(NH4)2V3O8 (P4bm): theory against experiment

### Volume
| source | value | notes |
|---|---|---|
| r2SCAN+U+rVV10 | 10.19 Å³/atom | calculated |
| experiment | 10.51 Å³/atom | diffraction |